formula, space group, case, functional, remark, result, experiment
SiO₂(100), "Pna2₁, no. 33", 10.3 Å film, PBEsol, -, valence band maximum below the vacuum level 7.0 eV, SiO2 (amorphous): ionisation energy 9.4 eV
Rh₂Al₉, "P2₁/c, no. 14", -, PBEsol, -, unit cell dimension a 6.319 Å; unit-cell edge length b 6.417 Å; c 8.674 Å; calculated density 4.253 g cm⁻³; average nearest-neighbor distance 2.509 Å; β (conventional cell) 95.12 degrees, "a = 6.35 Å (X-ray diffraction, on the paper's own axes)"
CoNiB₂, "P2₁/m, no. 11", -, PBEsol, -, E_f -0.4 eV per atom, -
Na₂ZnGeO₄(010), "C222₁, no. 20", 7.7 Å film, PBEsol+D3, -, EA 2.5 eV, -
2H-Si(11-20), -, "3.8 Å film, hydrogen-capped", LDA, -, valence band maximum below the vacuum level 5.8 eV, -
Sc₂AlIn₃N₆, "Cm, no. 8", -, r2SCAN, -, E_f -0.9 eV per atom, -
BN, P-6m2, -, SCAN, doubtful: it includes the strain energy of another functional's geometry, E_f -1.4 eV per atom, BN (phase not stated): formation enthalpy -252.4 kJ/mol (298 K)
CaCrO₄(110), "I4₁/amd, no. 141", 7.8 Å film, PBE, doubtful, valence band maximum below the vacuum level 7.4 eV, -
PtPd₃Ni₂Si₃, "Amm2, no. 38", "neutral Ni-site vacancy (V_Ni), 36-atom cell, from the pure elements", PBEsol, -, E_f 1.4 eV, -
NaMo₃Se₃(0001), "P6₃/m, no. 176", 4.5 Å film, PW91, doubtful: it includes the strain energy of another functional's geometry, surface energy σ 1.0 J m-2, -
MgV₂O₆(010), "C2/m, no. 12", 6.9 Å film, BLYP, doubtful: it includes the strain energy of another functional's geometry, surface energy σ 0.3 J m-2, -
SiSSe, "P3m1, no. 156", "two-dimensional (2D) nanosheet, 1 layer", PBE+D3(BJ), -, average nearest-neighbor distance 2.374 Å; distance between the outermost atomic planes 2.761 Å; unit cell dimension a 3.375 Å, -
L12 Pd3Au, Pm-3m, "(111) surface, 6.8 Å film", EAM (force field), -, surface energy σ 1.4 J m-2, -
WRuO₄, "P-42₁m, no. 113", "neutral W-site vacancy (V_W), 24-atom cell, from the pure elements", PBEsol, -, E_f 4.5 eV, -
TiSi(010), "Cmmm, no. 65", 4.1 Å film, WC, -, DOS within ~0.2 eV of EF 0.547 states/eV per atom, -
ordered W₀.₅Mo₀.₅Si₂(110), "Cmme, no. 67", 7.8 Å film, PBEsol, -, average nearest-neighbor distance 2.463 Å; z_max − z_min of the slab's atomic positions 7.289 Å; smallest interatomic separation 2.359 Å, -